[r²SCAN] tetragonal Mg2MnIr5B2 (P4/mbm, No. 127): largest site-resolved magnetic moment = 3.42 Bohr magnetons, magnetisation μ0M = 0.00 T, abs((N_↑ − N_↓)/(N_↑ + N_↓)) at EF = 0.00 %, E(lowest non-FM order) − E(FM) = -128 meV per magnetic atom
[r²SCAN] cubic FeCo (Fd-3m, No. 227): largest site-resolved magnetic moment = 2.86 Bohr magnetons, magnetisation μ0M = 2.40 T, abs((N_↑ − N_↓)/(N_↑ + N_↓)) at EF = 59 %, E(lowest non-FM order) − E(FM) = 269 meV per magnetic atom; vs experimental value: FeCo (phase not stated): saturation magnetisation 2.46 T; FeCo (Pm-3m): ordered moment 2.9 μB (for Fe, ordered alloy, neutron diffraction and magnetometer)
[r²SCAN] orthorhombic V2MnSi6 (C222, No. 21) (remark: the magnetic order is undecided): largest site-resolved magnetic moment = 1.19 Bohr magnetons, magnetisation μ0M = 0.10 T, abs((N_↑ − N_↓)/(N_↑ + N_↓)) at EF = 83 %, E(lowest non-FM order) − E(FM) = 21 meV per magnetic atom
[r²SCAN] tetragonal Mn6Ga2N (P4/mmm, No. 123): largest site-resolved magnetic moment = 3.86 Bohr magnetons, magnetisation μ0M = 0.72 T, abs((N_↑ − N_↓)/(N_↑ + N_↓)) at EF = 2 %, E(lowest non-FM order) − E(FM) = -81 meV per magnetic atom
[r2SCAN+rVV10] TiGa15Bi8P8 (C2) (remark: the magnetic order is undecided): largest site-resolved magnetic moment = 0.79 Bohr magnetons, magnetisation μ0M = 0.01 T, E(lowest non-FM order) − E(FM) = 0.0 meV per magnetic atom
[r2SCAN0] orthorhombic TlSr23Zr4O32 (Cmmm, No. 65) (remark: the magnetic order is undecided): largest site-resolved magnetic moment = 0.21 Bohr magnetons, magnetisation μ0M = 0.01 T
[r2SCAN+rVV10] tetragonal Ca5Ge2Bi (I4/mcm, No. 140) (remark: the magnetic order is undecided): largest site-resolved magnetic moment = 0.06 Bohr magnetons, magnetisation μ0M = 0.05 T, abs((N_↑ − N_↓)/(N_↑ + N_↓)) at EF = 31 %
[r²SCAN] triclinic Dy13Tl2 (P-1, No. 2) (remark: 4f moments left out; the magnetic order is undecided): largest site-resolved magnetic moment = 0.18 Bohr magnetons, magnetisation μ0M = 0.00 T, abs((N_↑ − N_↓)/(N_↑ + N_↓)) at EF = 0.00 %, E(lowest non-FM order) − E(FM) = -2 meV per magnetic atom
[r2SCANh] tetragonal Y7V8WO32 (I-4, No. 82) (remark: the magnetic order is undecided): largest site-resolved magnetic moment = 0.75 Bohr magnetons, magnetisation μ0M = 0.06 T, E(lowest non-FM order) − E(FM) = 13 meV per magnetic atom
[r2SCAN+rVV10] tetragonal La2InO2 (I4/mmm, No. 139): largest site-resolved magnetic moment = 0.64 Bohr magnetons, magnetisation μ0M = 0.00 T, E(lowest non-FM order) − E(FM) = -31 meV per magnetic atom
[r²SCAN] tetragonal Fe47NiGe16 (I4/mmm, No. 139): largest site-resolved magnetic moment = 2.77 Bohr magnetons, magnetisation μ0M = 1.82 T, abs((N_↑ − N_↓)/(N_↑ + N_↓)) at EF = 9 %, E(lowest non-FM order) − E(FM) = 50 meV per magnetic atom
[r²SCAN] orthorhombic ScFe2SiC (Cmcm, No. 63): largest site-resolved magnetic moment = 1.62 Bohr magnetons, magnetisation μ0M = 0.00 T, abs((N_↑ − N_↓)/(N_↑ + N_↓)) at EF = 0.00 %, E(lowest non-FM order) − E(FM) = -81 meV per magnetic atom
[r²SCAN] cubic Sc31ZrAg32 (Im-3m, No. 229) (remark: the magnetic order is undecided): largest site-resolved magnetic moment = 0.84 Bohr magnetons, magnetisation μ0M = 0.00 T, abs((N_↑ − N_↓)/(N_↑ + N_↓)) at EF = 0.00 %, E(lowest non-FM order) − E(FM) = -1 meV per magnetic atom
[r²SCAN] Fe2Co21B6 (Fm-3m): largest site-resolved magnetic moment = 3.14 Bohr magnetons, magnetisation μ0M = 1.52 T, abs((N_↑ − N_↓)/(N_↑ + N_↓)) at EF = 60 %, E(lowest non-FM order) − E(FM) = 25 meV per magnetic atom
[r²SCAN] orthorhombic Zn2MnO4 (Pbam, No. 55): largest site-resolved magnetic moment = 2.53 Bohr magnetons, magnetisation μ0M = 0.00 T, E(lowest non-FM order) − E(FM) = -2 meV per magnetic atom
[r²SCAN] rhombohedral Mn2NiPtSb2 (R3m, No. 160): largest site-resolved magnetic moment = 4.00 Bohr magnetons, magnetisation μ0M = 0.86 T, abs((N_↑ − N_↓)/(N_↑ + N_↓)) at EF = 44 %, E(lowest non-FM order) − E(FM) = 129 meV per magnetic atom
[r²SCAN] hexagonal TlU3O9 (P6/mmm, No. 191) (remark: the magnetic order is undecided): largest site-resolved magnetic moment = 0.29 Bohr magnetons, magnetisation μ0M = 0.05 T, abs((N_↑ − N_↓)/(N_↑ + N_↓)) at EF = 100 %, E(lowest non-FM order) − E(FM) = 0.0 meV per magnetic atom
[r²SCAN] tetragonal FeCo4Ni7 (P4/mmm, No. 123): largest site-resolved magnetic moment = 3.13 Bohr magnetons, magnetisation μ0M = 1.41 T, abs((N_↑ − N_↓)/(N_↑ + N_↓)) at EF = 61 %, E(lowest non-FM order) − E(FM) = 40 meV per magnetic atom
[r²SCAN] Cd15Be8AuO24 (P1): largest site-resolved magnetic moment = 0.30 Bohr magnetons, magnetisation μ0M = 0.00 T, E(lowest non-FM order) − E(FM) = -2 meV per magnetic atom
[r²SCAN] cubic Sr6In2N (Fm-3m, No. 225): largest site-resolved magnetic moment = 0.31 Bohr magnetons, magnetisation μ0M = 0.09 T, abs((N_↑ − N_↓)/(N_↑ + N_↓)) at EF = 31 %
[r²SCAN] hexagonal URhGa (P-62m, No. 189): largest site-resolved magnetic moment = 1.99 Bohr magnetons, magnetisation μ0M = 0.00 T, abs((N_↑ − N_↓)/(N_↑ + N_↓)) at EF = 0.00 %, E(lowest non-FM order) − E(FM) = -16 meV per magnetic atom; vs experimental value: saturation moment per atom 0.39 μB (1.8 K, spontaneous magnetisation along c)
[r²SCAN] trigonal Fe7Ni2 (P-3m1, No. 164): largest site-resolved magnetic moment = 3.02 Bohr magnetons, magnetisation μ0M = 2.39 T, abs((N_↑ − N_↓)/(N_↑ + N_↓)) at EF = 52 %, E(lowest non-FM order) − E(FM) = 118 meV per magnetic atom
[r²SCAN] hexagonal Na3Sc2Pb3 (P6_3/mcm, No. 193) (remark: the magnetic order is undecided): largest site-resolved magnetic moment = 0.18 Bohr magnetons, magnetisation μ0M = 0.02 T, abs((N_↑ − N_↓)/(N_↑ + N_↓)) at EF = 51 %, E(lowest non-FM order) − E(FM) = 2 meV per magnetic atom
[r2SCAN+rVV10] Ba2F5 (Ibam) (remark: the magnetic order is undecided): largest site-resolved magnetic moment = 0.34 Bohr magnetons, magnetisation μ0M = 0.10 T, abs((N_↑ − N_↓)/(N_↑ + N_↓)) at EF = 100 %, E(lowest non-FM order) − E(FM) = 0.0 meV per magnetic atom
[r²SCAN] tetragonal Fe2CoAl (P4/nmm, No. 129): largest site-resolved magnetic moment = 2.79 Bohr magnetons, magnetisation μ0M = 1.55 T, abs((N_↑ − N_↓)/(N_↑ + N_↓)) at EF = 20 %, E(lowest non-FM order) − E(FM) = 112 meV per magnetic atom
[r²SCAN] trigonal LiGdZn2Ge2 (P-3m1, No. 164) (remark: the magnetic order is undecided): largest site-resolved magnetic moment = 7.05 Bohr magnetons, magnetisation μ0M = 0.77 T, abs((N_↑ − N_↓)/(N_↑ + N_↓)) at EF = 39 %, E(lowest non-FM order) − E(FM) = 1 meV per magnetic atom
[r²SCAN] antiperovskite Mn3CuN (remark: the magnetic order is undecided): largest site-resolved magnetic moment = 3.19 Bohr magnetons, magnetisation μ0M = 2.04 T, abs((N_↑ − N_↓)/(N_↑ + N_↓)) at EF = 6 %, E(lowest non-FM order) − E(FM) = 2 meV per magnetic atom; vs experimental value: Mn3CuN (tetragonal, P4/mmm): ordered moment 1.12 μB (for Mn, Mn III site, approximate)
[r²SCAN] Sc6FeAl2 (P-62m): largest site-resolved magnetic moment = 2.14 Bohr magnetons, magnetisation μ0M = 0.05 T, abs((N_↑ − N_↓)/(N_↑ + N_↓)) at EF = 27 %, E(lowest non-FM order) − E(FM) = 28 meV per magnetic atom
[r²SCAN] monoclinic FePt3Sb8 (P2/m, No. 10): largest site-resolved magnetic moment = 1.66 Bohr magnetons, magnetisation μ0M = 0.00 T, abs((N_↑ − N_↓)/(N_↑ + N_↓)) at EF = 0.00 %, E(lowest non-FM order) − E(FM) = -9 meV per magnetic atom
[r²SCAN] orthorhombic Zr5Co4Ni (Cmcm, No. 63): largest site-resolved magnetic moment = 1.02 Bohr magnetons, magnetisation μ0M = 0.00 T, abs((N_↑ − N_↓)/(N_↑ + N_↓)) at EF = 0.00 %
[r²SCAN] FeGaTeO6 (P-31c): largest site-resolved magnetic moment = 4.00 Bohr magnetons, magnetisation μ0M = 0.00 T, E(lowest non-FM order) − E(FM) = -30 meV per magnetic atom
[r²SCAN] Y2Fe2B2C (C2/m): largest site-resolved magnetic moment = 0.63 Bohr magnetons, magnetisation μ0M = 0.00 T, abs((N_↑ − N_↓)/(N_↑ + N_↓)) at EF = 0.00 %, E(lowest non-FM order) − E(FM) = -7 meV per magnetic atom